Computed values

GGA-PBEsol predicts that rock-salt YS (Fm-3m, No. 225) (at 0.5 GPa) has a volume of 20.2 Å³/atom. As measured, YS (Fm-3m) at ambient pressure has a volume of 20.65 Å³/atom (diffraction).
GGA-PBE gives cubic Ba4TeS3 (Pm-3m, No. 221) a calculated band gap of 1.94 eV.
r²SCAN predicts that MoAl2 (P4/mmm) has a density of states within about 0.2 eV of the Fermi level of 0.459 states/eV per atom, a mean Fermi velocity of 4.428 10⁵ m/s, a Drude plasma energy (mean over directions) of 3.930 eV, a Drude plasma energy (in the basal plane) of 4.063 eV, a Drude plasma energy (along c) of 3.651 eV and a resistivity times mean free path, ρλ (mean over directions) of 15.76 10⁻¹⁶ Ω m².
GGA-PBEsol gives L12 Pd3Pt (Pm-3m, No. 221) (remark: doubtful: the average over energy may be far from the value at the Fermi level itself, and can even change the other way) a density of states within about 0.4 eV of the Fermi level of 1.573 states/eV per atom.
EAM (force field) predicts that cubic TaAg3 (Pm-3m, No. 221) has a volume of 17.1 Å³/atom.
r2SCAN+rVV10 predicts that tetragonal LiCu2P2 (I4/mmm, No. 139) has a volume of 14.0 Å³/atom. In the lab, LiCu2P2 (I4/mmm) shows a volume of 14.43 Å³/atom (diffraction).
PET-OMAD-S (machine-learned potential) gives cubic Ba3MgS4 (Pm-3m, No. 221) a volume of 29.3 Å³/atom.
GGA-PBEsol gives tetragonal SnP (I4mm, No. 107) a density of states within about 0.2 eV of the Fermi level of 0.247 states/eV per atom, a mean Fermi velocity of 13.65 10⁵ m/s, a Drude plasma energy (mean over directions) of 7.460 eV, a Drude plasma energy (in the basal plane) of 8.764 eV, a Drude plasma energy (along c) of 3.652 eV and a resistivity times mean free path, ρλ (mean over directions) of 12.13 10⁻¹⁶ Ω m².
PET-OMAD-S (machine-learned potential) gives trigonal TiSiC2 (P3m1, No. 156) a volume of 11.6 Å³/atom.
GGA-PBEsol gives rhombohedral InF3 (R-3c, No. 167) a bulk modulus of 19 GPa.
GGA-PBEsol predicts that trigonal AgCuTi2 (P3m1, No. 156) has a bulk modulus of 118 GPa.
SevenNet-l3i5 (machine-learned potential) gives rhombohedral NaPCO (R3m, No. 160) a formation energy of -0.49 eV/atom.
GW (G0W0@PBE) gives tetragonal Mg2SeS (P4/mmm, No. 123) a calculated band gap of 3.35 eV.
GGA-PBEsol gives B2 YAu (remark: doubtful) an electron-phonon coupling constant λ of 0.627 and an electrons' mean free path at 300 K of 4.464 nm.
GGA-PBEsol predicts that bcc Nb (at 3 GPa) has a lattice constant a of 3.257 Å, a density of 8.930 g/cm³, a mean distance to the nearest neighbour of 2.821 Å, a shortest distance from Nb to its first shell of neighbours of 2.821 Å, a longest distance from Nb to its first shell of neighbours of 2.821 Å and a change in volume of -1.557 %. Experiment gives Nb (Im-3m) at ambient pressure a density of 8.6 g/cm³ (fibre). Experiment gives Nb (body-centred cubic, Im-3m) at ambient pressure a = 3.3 Å (300 K, X-ray diffraction).
PET-OMAD-S (machine-learned potential) gives hexagonal Sn (P63/mmc, No. 194) a bulk modulus of 41 GPa. As measured, Sn (I41/amd) has a bulk modulus of 53 GPa.